Simulation summary

Calculations on tetragonal TaCrC2 (P4/mmm, no. 123) with PBEsol yield a minimum optical phonon frequency ω_min at the Γ point (imaginary modes negative) of 174.8 cm⁻¹.

Calculations on triclinic Mo3Ta3Hf2C8 (P1, no. 1) with r2SCAN+SOC yield a density of states N(E) averaged over approximately EF ± 0.4 eV of 0.286 states/eV per atom.

With r2SCAN, we obtain for an orthorhombic InSc2N(001) slab (Cmcm, no. 63) (slab thickness = 6.7 Å) an average nearest-neighbour interatomic distance of 2.384 Å, a separation of the film's two opposite outermost atomic planes of 5.103 Å and a minimum interatomic distance of 2.168 Å.

With r2SCAN, we obtain for a rhombohedral W4Ti3(0001) slab (R-3m, no. 166) (slab thickness = 19.0 Å) a density of states N(E) averaged over approximately EF ± 0.2 eV of 0.773 states/eV per atom.

With LDA, we obtain for Ni substituting for Si in CdSiP2 (I-42d) (1 in 8) a calculated maximum bandgap in the neighbourhood of the Fermi energy of 0.675 eV and a calculated energy gap between occupied and unoccupied states of 0.000 eV. When undoped CdSiP2 (I-42d) is measured, the band gap is 2.2 eV.

Calculations on a tetragonal PtCo2(110) slab (I4/mmm, no. 139) (slab thickness = 7.4 Å) with HISS yield a calculated bandgap of 0.00 eV.

Calculations on a monoclinic Au5Hf(100) slab (C2/m, no. 12) (slab thickness = 17.6 Å) with BEEF-vdW (remark: doubtful) yield a density of states N(E) averaged over approximately EF ± 0.2 eV of 0.429 states/eV per atom.

Calculations on tetragonal Zn2AgCuHf2Mg2 (P-4m2, no. 115) with PBEsol (remark: doubtful) yield a density of states N(E) averaged over approximately EF ± 0.4 eV of 0.369 states/eV per atom.

With r2SCAN+SOC, we obtain for In replacing Pd (InPd) in cubic PdSc (Pm-3m, no. 221) (1 out of 16) a density of states N(E) averaged over approximately EF ± 0.4 eV of 0.639 states/eV per atom.

Calculations on hexagonal MnSr3N3 (P6_3/m, no. 176) with PBEsol yield a unit-cell parameter a of 7.596 Å, a lattice parameter c of 5.183 Å, a density of 4.614 g cm⁻³, an average nearest-neighbour interatomic distance of 2.108 Å and a minimum interatomic distance of 1.714 Å. As measured, it has a = 7.642 Å.

With LDA, we obtain for Cl replacing Se (ClSe) (next to 1 Sn and 2 W) in a sheet of SnW2S4Se2 (with 16.7% chlorine) a calculated maximum bandgap in the neighbourhood of the Fermi energy of 0.318 eV and a calculated energy gap between occupied and unoccupied states of 0.000 eV.

Calculations on Al replacing Si (AlSi) (site 3 of 8) in monoclinic Si8CGe7 (Pm, no. 6) (1 out of 16) with HISS yield a density of states N(E) averaged over approximately EF ± 0.4 eV of 0.108 states/eV per atom.

With GAM, we obtain for F replacing C (FC) in B1 hafnium(IV) carbide (with 3.7% fluorine) a density of states N(E) averaged over approximately EF ± 0.4 eV of 0.178 states/eV per atom.

Calculations on Be substituting for In in wolframite-type InVO4 (P2/c) (1 in 4) with r2SCAN yield a net μ_spin per cell of 0.999 μB and a largest single-site spin moment (m_max) of 0.705 μB.

With r2SCAN, we obtain for a neutral Co vacancy (VCo) in trigonal Al6Cu2CoIr (P3m1, no. 156) (supercell size: 40 atoms) a density of states N(E) averaged over approximately EF ± 0.4 eV of 0.249 states/eV per atom.

Calculations on monoclinic MoNbAs3 (Cm, no. 8) with HSE06 yield a calculated bandgap of 0.00 eV.